Simulation summary

Within r2SCAN, La2ScAlO6 (space group I4/m) (biaxial ε∥ = +0.8%, (001) plane) is found to have a cell volume per atom of 12.2 Å³/atom.

CdZnS2 (space group R3m) was studied in PBE, where its cell volume per atom equals 22.9 Å³/atom.

Within optB88-vdW, TaNbO5 (space group Pm) (uniaxially strained by +2% along [001]) is found to have a cell volume per atom of 14.2 Å³/atom.

SnGeSi2O8 (space group P1) (biaxial ε∥ = +1.5%, (001) plane) was studied in r2SCAN, where its cell volume per atom equals 17.1 Å³/atom.

Within PET-MAD-S 1.6 (machine-learned potential), VW2CN2 (space group Cm) is found to have a cell volume per atom of 9.8 Å³/atom.

Within LDA, 1T-HfS2 (space group P-3m1) is found to have a cell volume per atom of 20.6 Å³/atom.

CoTa2O6 (space group P4_2/mnm) was studied in PBEsol, where its cell volume per atom equals 11.3 Å³/atom. In experiments on it, the volume is 11.43 Å³/atom (diffraction).

CaMgMn2Bi4 (space group Pmm2) (under an applied pressure of 6 GPa) was studied in r2SCAN, where its cell volume per atom equals 24.1 Å³/atom.

Within MACE-MPA-0 (machine-learned potential), rock-salt LiH (uniaxially strained by -3% along [110]) is found to have a cell volume per atom of 7.8 Å³/atom. Measurements on unstrained LiH (Fm-3m) find a volume of 8.16 Å³/atom (diffraction).

Within vdW-DF2, Au2Sb (space group P4/nmm) is found to have a cell volume per atom of 24.0 Å³/atom.

Within PBEsol, cubic CsPbBr3 is found to have a cell volume per atom of 40.5 Å³/atom. When it is measured, the volume is 40.45 Å³/atom (diffraction).

Within PBE+D3(BJ), TaTiS3Te (space group P3m1) is found to have a cell volume per atom of 20.1 Å³/atom.

Within rVV10, NiI2 (space group C2/m) (uniaxially strained by -1.6% along [100]) is found to have a cell volume per atom of 29.4 Å³/atom.

In5AsSb4 (space group R3m) was studied in PBEsol, where its cell volume per atom equals 33.3 Å³/atom.

Pb2SnTiO6 (space group R3m) was studied in PET-OMat-S (machine-learned potential), where its cell volume per atom equals 13.5 Å³/atom.

Sc5Ge3 (space group P6_3/mcm) was studied in PET-OMat-S (machine-learned potential), where its cell volume per atom equals 20.3 Å³/atom.